Simulation summary

Ge4Se3S (space group #221) by PBE => theoretical density 5.258 g/cm3, mean nearest-neighbour distance 2.806 Å, a 5.611 Å, mean Ge-site bond distance (CN = 6) 2.806 Å
HfGe3O8 (space group #111) by PBEsol => theoretical density 7.312 g/cm3, mean nearest-neighbour distance 1.837 Å, a 4.701 Å, unit-cell edge length c 5.389 Å, mean radius of the first coordination shell around the germanium site 2.022 Å
In2VCS (space group #187) by PBEsol => theoretical density 5.810 g/cm3, mean nearest-neighbour distance 2.415 Å, a 3.417 Å, unit-cell edge length c 9.174 Å, mean In-site bond distance (CN = 4) 2.715 Å
In3P2As (space group #8), Cm order with 39% unlike pairs by r²SCAN => theoretical density 5.003 g/cm3, mean nearest-neighbour distance 2.571 Å, a 15.64 Å, lattice parameter b 4.216 Å, unit-cell edge length c 10.06 Å, β (conventional cell) 105.7 °
HgAgBrI (space group #156) by PBE+D3(BJ) => theoretical density 7.248 g/cm3, mean nearest-neighbour distance 2.896 Å, a 4.178 Å, unit-cell edge length c 23.42 Å, mean Hg-site bond distance (CN = 7) 3.013 Å
Suzuki-type Li6CoCl8 by PBEsol => theoretical density 2.449 g/cm3, mean nearest-neighbour distance 2.477 Å, a 10.14 Å, mean Co-site bond distance (CN = 6) 2.410 Å; vs observed: a = 10.275 Å (powder, X-ray diffraction)
InGaAlAs3 (space group #156) by PBE => theoretical density 4.723 g/cm3, mean nearest-neighbour distance 2.512 Å, a 4.164 Å, unit-cell edge length c 10.22 Å, mean As-site bond distance (CN = 4) 2.553 Å
Bi2SeTe2 (space group #166) by PBE+D3(BJ) => theoretical density 7.875 g/cm3, mean nearest-neighbour distance 3.058 Å, a 4.298 Å, unit-cell edge length c 29.73 Å, mean Bi-site bond distance (CN = 6) 3.068 Å; vs observed: density 8.08 g/cm³ (kawazulite, calculated from X-ray cell), a = 4.298 Å (tetradymite type)
ZnCdMg4O6 (space group Cm) by PBE => theoretical density 3.808 g/cm3, mean nearest-neighbour distance 2.024 Å, a 7.236 Å, lattice parameter b 5.668 Å, unit-cell edge length c 7.891 Å, β (conventional cell) 90.58 °
BaB6 (space group #221), -2.4% biaxial strain in the (110) plane by PBEsol => theoretical density 4.570 g/cm3, mean nearest-neighbour distance 1.898 Å, shortest center-to-vertex distance in the B coordination polyhedron 1.681 Å, distance from B to its farthest first-shell neighbor 1.775 Å, strain component in the direction normal to (110) 1.027 %; vs observed: unstrained BaB6 (Pm-3m): density 4.32 g/cm³ (given as specific gravity)
Sc2InGaO6 (space group R-3), R-3 order with 100% unlike pairs by PBEsol => theoretical density 5.396 g/cm3, mean nearest-neighbour distance 2.021 Å, a 5.298 Å, unit-cell edge length c 28.13 Å
TiSi3O8 (space group #5) by PBEsol => theoretical density 2.122 g/cm3, mean nearest-neighbour distance 1.646 Å, lattice parameter b 7.587 Å, β (conventional cell) 90.03 °, mean Ti-site bond distance (CN = 4) 1.803 Å
BaCd3Se4 (space group #221) by PBE => theoretical density 5.867 g/cm3, mean nearest-neighbour distance 3.035 Å, a 6.071 Å, mean Se-site bond distance (CN = 6) 3.035 Å
TiMoSSe3 (space group #156) by rev-vdW-DF2 => theoretical density 5.599 g/cm3, mean nearest-neighbour distance 2.509 Å, a 3.343 Å, unit-cell edge length c 12.65 Å, mean Ti-site bond distance (CN = 6) 2.540 Å
GeO2 (space group #20) by r²SCAN => theoretical density 3.578 g/cm3, mean nearest-neighbour distance 1.731 Å, a 5.016 Å, lattice parameter b 9.029 Å, unit-cell edge length c 8.576 Å, mean Ge-site bond distance (CN = 4) 1.738 Å; vs observed: GeO2 (α): density 6.239 g/cm³
SrPbZr2O6 (space group #123) by PBE => theoretical density 6.514 g/cm3, mean nearest-neighbour distance 2.258 Å, a 4.180 Å, unit-cell edge length c 8.365 Å, mean Zr-site bond distance (CN = 6) 2.091 Å
CdHgH2F2 (space group #65) by PBE+D3(BJ) => theoretical density 6.773 g/cm3, mean nearest-neighbour distance 2.082 Å, a 6.403 Å, lattice parameter b 8.221 Å, unit-cell edge length c 3.289 Å, mean Hg-site bond distance (CN = 6) 2.195 Å
LiPd4CuAl2 (space group #166) by PBEsol => theoretical density 8.581 g/cm3, mean nearest-neighbour distance 2.578 Å, a 4.220 Å, unit-cell edge length c 20.70 Å, mean Cu-site bond distance (CN = 14) 2.759 Å
Hf2TiMoO8 (space group P2) by PBEsol => theoretical density 6.762 g/cm3, mean nearest-neighbour distance 1.986 Å, a 5.548 Å, lattice parameter b 5.548 Å, unit-cell edge length c 5.728 Å, β (conventional cell) 118.9 °
1T-NbSe2 by PBE+D3(BJ) => theoretical density 6.706 g/cm3, mean nearest-neighbour distance 2.597 Å, a 3.427 Å, unit-cell edge length c 6.106 Å, mean Se-site bond distance (CN = 3) 2.597 Å; vs observed: a = 3.53, c = 6.29 Å (1T); NbSe2 (hexagonal, P63/mmc): density 6.3 g/cm³ (298 K)
Y2NiSiS6 (space group #123) by PBEsol => theoretical density 4.235 g/cm3, mean nearest-neighbour distance 2.386 Å, a 4.457 Å, unit-cell edge length c 9.019 Å, mean Y-site bond distance (CN = 12) 3.171 Å
Sc6GaN7 (space group R-3m) by PBEsol => theoretical density 4.768 g/cm3, mean nearest-neighbour distance 2.212 Å, a 3.144 Å, unit-cell edge length c 53.41 Å, mean Ga-site bond distance (CN = 6) 2.164 Å
Ni4N (space group Pm-3m) by PBEsol => theoretical density 8.321 g/cm3, mean nearest-neighbour distance 1.990 Å, a 3.675 Å, mean radius of the first coordination shell around the nickel site 2.345 Å; vs observed: a = 3.72 Å (cubic, Fe4N type)
AuAlTi2O6 (space group #25), at 15 GPa by PBEsol => theoretical density 6.710 g/cm3, mean nearest-neighbour distance 1.848 Å, ΔV/V0 -24.13 %
cubic SrTiO3 (space group Pm-3m), -0.8% biaxial strain in the (001) plane by LDA => theoretical density 5.351 g/cm3, mean nearest-neighbour distance 2.079 Å, shortest center-to-vertex distance in the Sr coordination polyhedron 2.709 Å, distance from Sr to its farthest first-shell neighbor 2.726 Å, strain component in the direction normal to (001) 0.475 %; vs observed: unstrained SrTiO3 (Pm-3m): density 5.13 g/cm³ (synthetic)
Cd4SeTe3 (space group R3m) by PBEsol => theoretical density 5.770 g/cm3, mean nearest-neighbour distance 2.746 Å, a 4.529 Å, unit-cell edge length c 44.30 Å, shortest interatomic distance involving Cd 2.638 Å
Zr2TaMoSi4 (space group Pmm2) by PBEsol => theoretical density 7.220 g/cm3, mean nearest-neighbour distance 2.588 Å, a 3.618 Å, lattice parameter b 7.372 Å, unit-cell edge length c 4.929 Å, mean Zr-site bond distance (CN = 12) 2.939 Å
Cu4Cl3Br (space group #123) by PBEsol => theoretical density 5.758 g/cm3, mean nearest-neighbour distance 2.728 Å, a 3.171 Å, unit-cell edge length c 12.63 Å, mean radius of the first coordination shell around the copper site 2.866 Å
VZrS2Se2 (space group #156) by PBE+D3(BJ) => theoretical density 4.958 g/cm3, mean nearest-neighbour distance 2.501 Å, a 3.501 Å, unit-cell edge length c 11.49 Å, mean V-site bond distance (CN = 6) 2.463 Å
PbNbCSn (space group #160) by r2SCAN+rVV10 => theoretical density 7.944 g/cm3, mean nearest-neighbour distance 2.349 Å, a 3.380 Å, unit-cell edge length c 27.30 Å, mean Nb-site bond distance (CN = 3) 2.039 Å
Mo4CP2 (space group #189) by PBE => theoretical density 8.129 g/cm3, mean nearest-neighbour distance 2.207 Å, a 10.05 Å, unit-cell edge length c 3.206 Å, mean radius of the first coordination shell around the molybdenum site 2.130 Å
Ga2B2AsSb3 (space group #6) by PBEsol => theoretical density 5.801 g/cm3, mean nearest-neighbour distance 2.285 Å, a 6.543 Å, lattice parameter b 3.895 Å, unit-cell edge length c 6.754 Å, β (conventional cell) 90.05 °